Computed values

| formula | symmetry | system | experimental value | functional | remark | result |
|---|---|---|---|---|---|---|
| TaW2 | - | (10-10) film, about 8 Å thick ({211} on the underlying cubic axes), with Nb for the outermost W | - | DFT (PBE) | - | calculated band gap 0.0 eV |
| InYSiGeO7 | P1 | - | - | DFT-LDA | - | volume 13 Å³/atom |
| WTiAgNaO6 | R3 | - | - | LDA (VWN) | - | electron effective mass 1.20 m_e |
| SnS2 | Fd-3m | (001) surface, 5.3 Å film | SnS2 (2H polytype, hexagonal layered, P-3m1): ionisation energy 6.44 eV (single crystal, (001) face, 300 K, XPS valence band and secondary electron cut-off) | r2SCAN meta-GGA | - | ionization potential 6.2 eV |
| ordered Zr0.4Ti0.6N | R-3m | substitutional O on the N site (next to 6 Ti), 6.67% O doping | - | r2SCAN+rVV10 | - | density of states within about 0.4 eV of the Fermi level 0.380 states/eV per atom |
| Sn8CuAu | C222 | - | - | PBE+D3(BJ) | - | density of states within about 0.4 eV of the Fermi level 0.432 states/eV per atom |
| VF2 (vanadium(II) fluoride) | P42/mnm | (001) facet, 6.6-Å-thick slab | - | LDA+U | - | largest spin moment on one atom 2.649 μB |
| MgCd4HgSeS5 | Cm | - | - | LAK | - | hole mass (harmonic mean over directions) 0.494 m_e |
| ordered KBr0.5I0.5 (110) | P4/mmm | 14.8-Å-thick slab | - | PBE+rVV10L | - | calculated band gap 3.2 eV |
| TaP (tantalum phosphide) | I41md | (110) facet, 4.7-Å-thick slab | - | DFT (PBE) | - | work function 4.6 eV |
| CoPtSi4 | R-3m | Al substituting for Co, 1 in 4 | - | r2SCAN meta-GGA | - | substitution energy 3.4 eV |
| GeSi2N4 | Cc | substitutional Bi on the Ge site, 1 out of 4 | - | DFT (PBEsol) | - | lattice constant a 6.603 Å; lattice constant b 9.543 Å; lattice constant c 5.750 Å; mean distance from the doped site to its 4 nearest neighbours 2.155 Å; change in volume per atom 4.898 % |
| vacancy-ordered double perovskite cesium hexachlorostannate(IV) | - | (111) facet, 12.4-Å-thick slab | - | PBEsol+D3(BJ) | doubtful: it includes the strain energy of another functional's geometry | surface energy 0.2 J/m2 |
| ordered Sn0.25Ge0.5Si0.25O2 | P-1 | - | - | DFT (PBE) | - | formation energy -1.7 eV/atom |
| SrGa2Al2 | Imm2 | neutral Sr-on-Al antisite (5-fold site), 25-atom cell | - | PBE+D3(BJ) | - | density of states within about 0.4 eV of the Fermi level 0.253 states/eV per atom |
| GeSiN2O | Cc | substitutional Br on the O site, 1 out of 6 | - | DFT (PBEsol) | - | calculated widest gap near the Fermi level 2.402 eV; calculated gap between filled and empty levels 0.000 eV |
| beta-tin (100) | - | 11.9-Å-thick slab | Sn (I41/amd): mean surface energy 0.68 J/m² (at the melting point) | DFT-LDA | doubtful: it includes the strain energy of another functional's geometry | surface energy 0.5 J/m2 |
| Ge (germanium) | - | - | - | revPBE | - | calculated band gap 0.0 eV |
| In2AlGaAs3Sb | Pm | - | - | DFT (PBEsol) | - | volume 27 Å³/atom |
| GeBiSbTe4 | R3m | - | - | rev-vdW-DF2 | - | volume 32 Å³/atom |
| AgReO4 | I41/a | (001) surface, 14.5 Å film | - | PW91 | - | calculated band gap 2.4 eV |
| Pt2TiS2Se4 | Cm | atomically thin sheet, number of layers: 2 | - | DFT (PBE) | - | calculated band gap 0.3 eV |
| Sn4As3 | R-3m | substitutional In on the Sn site (3-fold site), 1 out of 16 | - | PET-OMat-S (machine-learned potential) | - | substitution energy 0.1 eV |
| GeSb2Se2Te2 | R3m | atomically thin sheet, number of layers: 2 | - | rev-vdW-DF2 | - | cleavage energy 0.4 J/m2 |